sodium beta-alumina (NaAl11O17) / vdW-DF3-opt2 / volume 10.7 Å³ per atom; vs expt.: volume = 10.53 Å³/atom (diffraction)
1T-PtS2 / LAK / volume 20.8 Å³ per atom; vs expt.: volume = 18.26 Å³/atom (diffraction)
o-Fe7C3 (Pnma) / BLYP / volume 9.5 Å³ per atom; vs expt.: volume = 9.31 Å³/atom (diffraction)
SrIn2O4 (Pnma) / vdW-DF2 / volume 14.5 Å³ per atom; vs expt.: volume = 13.10 Å³/atom (diffraction)
L12 Zr3Al / DFT-PBE / volume 21.0 Å³ per atom; vs expt.: volume = 21.18 Å³/atom (diffraction)
monoclinic indium sulfide (In6S7) (P21/m) / DFT-r2SCAN / volume 23.4 Å³ per atom; vs expt.: volume = 22.86 Å³/atom (diffraction)
rhombohedral Bi2Se3 / vdW-DF2 / volume 33.1 Å³ per atom; vs expt.: volume = 28.38 Å³/atom (diffraction)
CdI2-type PdTe2 / r2SCAN0 / volume 24.8 Å³ per atom; vs expt.: volume = 23.90 Å³/atom (113 K, diffraction)
AlB2-type MnB2 (P6/mmm) / AM05 / volume 7.4 Å³ per atom; vs expt.: volume = 7.93 Å³/atom (diffraction)
cotunnite-type SrH2 (Pnma) / vdW-DF-cx / volume 14.5 Å³ per atom; vs expt.: volume = 14.93 Å³/atom (293 K, diffraction)
L12 ZrRh3 (Pm-3m) / DFT-HSE06 / volume 14.9 Å³ per atom; vs expt.: volume = 15.14 Å³/atom (diffraction)
Be4B (P4/nmm) / DFT-r2SCAN / volume 7.9 Å³ per atom; vs expt.: volume = 8.00 Å³/atom (diffraction)
C14 HfMn2 (P63/mmc) / r2SCANh / volume 17.1 Å³ per atom; vs expt.: volume = 14.79 Å³/atom (diffraction)
CrB-type PrNi / HSE06+D3 / volume 20.8 Å³ per atom; vs expt.: volume = 22.06 Å³/atom (diffraction)
FeSi2 (Cmce) / r2SCAN+rVV10 / volume 12.2 Å³ per atom; vs expt.: volume = 12.54 Å³/atom (diffraction)
chalcopyrite ZnSnAs2 / HSE06+D3 / volume 24.4 Å³ per atom; vs expt.: volume = 25.04 Å³/atom (diffraction)
monoclinic Hg2SO4 (P2/c) / DFT-r2SCAN / volume 16.9 Å³ per atom; vs expt.: volume = 16.61 Å³/atom (diffraction)
monoclinic zirconium chloride (ZrCl4) (P2/c) / MACE-MPA-0 (a learned potential that was trained on PBE), at its own relaxed structure and not DFT's / volume 36.3 Å³ per atom; vs expt.: volume = 27.82 Å³/atom (diffraction)
hexagonal TaSi2 / BLYP / volume 15.3 Å³ per atom; vs expt.: volume = 14.47 Å³/atom (diffraction)
cubic Sc-Ni compound ScNi (Pm-3m) / r2SCAN+D3 / volume 15.3 Å³ per atom; vs expt.: volume = 15.94 Å³/atom (diffraction)
orthorhombic Cu3PS4 (Pmn21) / HSEsol / volume 16.9 Å³ per atom; vs expt.: volume = 17.52 Å³/atom (diffraction)
hexagonal cerium cobalt boride (CeCo3B2) (P6/mmm) / revPBE+D3 / volume 10.6 Å³ per atom; vs expt.: volume = 11.23 Å³/atom (diffraction)
rutile GeO2 (P42/mnm) / rev-vdW-DF2 / volume 9.6 Å³ per atom; vs expt.: volume = 9.20 Å³/atom (diffraction)
monoclinic Zn2P2S6 (C2/m) / AM05 (remark: it relaxed far from the starting structure) / volume 34.2 Å³ per atom